{"formula": "C15 NbCr2", "case": "under biaxial strain of +1% in the (111) plane", "xc": "GGA-PBE", "V/N [Å^3/atom]": 14.1, "measured": "unstrained NbCr2 (Fd-3m): volume = 14.13 Å³/atom (diffraction)"}
{"formula": "β-Sn3N4", "sg": "P63/m", "xc": "SevenNet-l3i5 (machine-learned potential)", "softest optical mode frequency at q = 0 (negative if unstable) [1/cm]": 57.18}
{"formula": "4H-gold", "sg": "P6_3/mmc", "xc": "MACE-MPA-0 (machine-learned potential)", "V/N [Å^3/atom]": 18.1, "measured": "Au (Fm-3m): volume = 16.96 Å³/atom (diffraction)"}
{"formula": "ordered Al0.25Ga0.75N", "sg": "Cm", "xc": "DFT-LDA", "unit-cell edge length a [Å]": 11.56, "b [Å]": 3.140, "unit cell dimension c [Å]": 5.435, "ρ [g/cm^3]": 5.569, "⟨d_NN⟩ [Å]": 1.906, "conventional unit cell angle β [degrees]": 118.0}